Computed values

Calculations on chalcopyrite BeGeN₂ with HSE06 yield a computed smallest direct gap of 4.563 eV, a shear modulus (Hill average) of 157.1 GPa, a Young's modulus (Hill average) of 378.4 GPa, an elastic constant C11 of 340.1 GPa, an elastic constant C12 of 145.7 GPa and an elastic constant C13 of 145.1 GPa. As measured, BeGeN2 (Pmc21) has a band gap of 4.9 eV (powder, diffuse reflectance).
Calculations on cadmium hexafluorozirconate (P3̄1c, No. 163) (-1% isotropic strain within the (0001) plane) with HSE06 yield a volume of 17.0 Å³/atom.
Calculations on indium fluoride (In₂F₃) (C2/m, No. 12) (+0.75% isotropic strain within the (001) plane) with PBEsol yield an energy relative to the unstrained cell of 0.137 meV/atom and a mean in-plane stress, positive in tension of 0.438 GPa.
With r²SCAN, we obtain for La4NbAs2Te (P2/m) (on the lattice of La4SbAs2Te) an elastic Debye temperature of 209.4 K.
With PBEsol, we obtain for anticotunnite dilithium oxide (uniaxial strain ∥ [001]: -1.5%) a hole mass (harmonic mean over directions) of 1.507 m_e, an energy relative to the unstrained cell of 0.989 meV/atom and a uniaxial stress, positive in tension of -2.089 GPa.
Calculations on barium osmium nitride (BaOsN₃) (Pmc2₁, No. 26) with PET-OMat-S (machine-learned potential) yield a volume of 19.7 Å³/atom.
With MACE-MPA-0 (machine-learned potential), we obtain for silver sesquioxide (Fdd2, No. 43) (+2% isotropic strain within the (100) plane) a volume of 13.7 Å³/atom. Experiment gives unstrained Ag2O3 (Fdd2) a volume of 12.36 Å³/atom (diffraction).
With MACE-MPA-0 (machine-learned potential), we obtain for Ru₅Co₂Ni intermetallic (R3̄m, No. 166) (remark: without LO-TO splitting) a highest zone-center phonon of 327 cm-1.
Calculations on Na₂ScBiSe₂S₂ (P2/m, No. 10) (+1% isotropic strain within the (001) plane) with vdW-DF-cx yield a computed smallest direct gap of 1.877 eV.
With r²SCAN, we obtain for niobium cobalt germanide (Nb₃Co₄Ge₄) (Immm, No. 71) a volume of 13.8 Å³/atom.
With rVV10, we obtain for C4H12CuN2O4 (P21/c) (at 1 GPa) (remark: doubtful: two programs disagree under rVV10) a hole mass (harmonic mean over directions) of 5.191 m_e.
Calculations on BaSrGa₆AlIn (Imm2, No. 44) (-1% isotropic strain within the (010) plane) with PET-MAD-S 1.6 (machine-learned potential) yield a volume of 22.6 Å³/atom.
With HSE06+D3(BJ), we obtain for VZrPt2S8 (P3m1) (at 1.5 GPa) a largest spin moment on one atom of 1.264 μB.
With LDA, we obtain for UGa₂ intermetallic (P6/mmm, No. 191) (remark: doubtful: the cell's symmetry or starting geometry may have kept it from a lower structure) a magnetic moment of 0.55 μB/atom. When it is measured, the saturation moment per atom is 1.023 μB (4.2 K, saturation magnetization along the easy a axis).
Calculations on gamma-Au₉In₄ with PBEsol yield a density of states within about 0.4 eV of the Fermi level of 0.205 states/eV per atom.
Calculations on C₂₄H₂₀O₄ (P2₁/c, No. 14) with r²SCAN+D3(BJ) yield a lattice constant c of 18.20 Å, a density of 1.425 g/cm³, a mean distance to the nearest neighbour of 1.159 Å, a β of the conventional cell of 126.1 °, a shortest distance from O to its first shell of neighbours of 1.234 Å and a longest distance from O to its first shell of neighbours of 1.438 Å. Experiment gives it a = 9.172, b = 6.048, c = 9.545 Å (290 K, synchrotron powder XRD, on the paper's own axes).